Computed values

compound & space group & case & method & remark & calculated band-gap energy [eV] & lab value \\
\hline
SnGe5 (tin germanide) & P6_3mc & - & HSEsol & - & 0.00 & - \\
CsKAg2O4 (cesium potassium silver oxide) & C2 & -2% isotropic strain within the (001) plane & r2SCAN & - & 1.54 & - \\
Nb3Ta intermetallic & Fm-3m & - & HSE06 & - & 0.00 & - \\
ScCoFeGe2 (scandium cobalt iron germanide) & I-4m2 & - & r²SCAN+rVV10 & - & 0.00 & - \\
HfS2 (hafnium(IV) sulfide) & R-3m & uniaxially strained by +0.5% along [0001] & evGW0@PBEsol & doubtful: the step to a band edge, which was taken from another method's bands, may not hold here & 2.03 & unstrained HfS2 (phase not stated): band gap = 1.96 eV (single crystal, 298 K, indirect, E perpendicular to c, optical transmission) \\
YIr4In intermetallic & F-43m & same cell size and shape as YNi4In & r2SCAN & - & 0.00 & - \\
TiVC (titanium vanadium carbide) & P4/nmm & - & PBEsol+DMFT & - & 0.00 & - \\
BePbSb2 (beryllium lead antimonide) & I-42d & - & HSE06 & - & 0.00 & - \\
Hf2SnPbO8 (hafnium tin lead oxide) & C2 & - & B3PW91 & - & 3.75 & - \\
CuPt4 intermetallic & I4/m & - & r²SCAN-L & - & 0.00 & - \\
MgSc2Ag intermetallic & Fm-3m & - & HSE06 & - & 0.00 & - \\
InGa3As4 (indium gallium arsenide) & P-4m2 & - & HSE12s & - & 1.07 & In0.25Ga0.75As (alloy, F-43m): band gap = 1.18 eV (film, strained on GaAs, optical measurement) \\
Ba4Sr2Te5S & Cm & - & LDA & - & 1.89 & - \\
Y3Sc2InN6 & P3m1 & - & r2SCAN & - & 0.87 & - \\
CuC4N2H4Cl2 & C2/m & at 6 gigapascals & r²SCAN+D3(BJ) & - & 0.88 & - \\
Sr6S5Se & C2/m & +2.25% isotropic strain within the (001) plane & HSE06 & - & 3.32 & - \\
Zn4OTe3 & P-43m & +1.5% isotropic strain within the (001) plane & r2SCAN & - & 0.00 & - \\
CrCu3Te4 (chromium copper telluride) & P-43m & - & HISS & - & 0.00 & - \\
SnGeSi2O8 & P2/m & - & HSE06 & - & 4.58 & - \\
MgZnO2 (magnesium zinc oxide) & P-6m2 & (10-10) in-plane biaxial strain of +3%, no out-of-plane cell relaxation & WC & - & 1.08 & MgZnO2 (alloy, P63mc): band gap = 4.5 eV (film) \\
CuSiO3 (copper(II) metasilicate) & Pmma & uniaxially strained by +3% along [010] & PBEsol+DMFT & not the ground state & 4.07 & unstrained CuSiO3 (dehydrated dioptase, R-3): band gap = 3.52 eV (powder, 300 K, UV-VIS reflectance) \\
YSc2In3N6 & P-3m1 & - & rMS-RPBEl & - & 0.97 & - \\
KCaAt3 & P6_3/mmc & - & DD-r²SCANH & - & 4.34 & - \\
LaCN2I & P2_1/m & - & LDA & - & 2.00 & - \\
Mg4S5O3 & R3 & - & LDA & - & 1.89 & - \\
MnAl2 intermetallic & P4/mmm & same cell size and shape as MnGa2 & LDA & - & 0.00 & - \\
Hf2TiCN2 & I4/mmm & same cell size and shape as Hf2ZrCN2 & PBEsol & - & 0.00 & - \\
Sc4SnO8 (scandium tin oxide) & C2/m & same cell size and shape as Sc4GeO8 & DD-r²SCANH & - & 7.01 & - \\
NbRh intermetallic & Pm-3m & - & PBEsol & - & 0.00 & NbRh (L1_0, P4/mmm): band gap = 0 eV (a metal, no gap) \\
Mg2CdZnSe4 (magnesium cadmium zinc selenide) & P-4m2 & - & PBEsol & - & 1.55 & - \\
NaLiAg2HfS4 & P-42m & - & HSE06 & - & 2.79 & - \\
ZnSiN2 (zinc silicon nitride) & R-3m & at 6 gigapascals & r2SCAN & - & 3.02 & - \\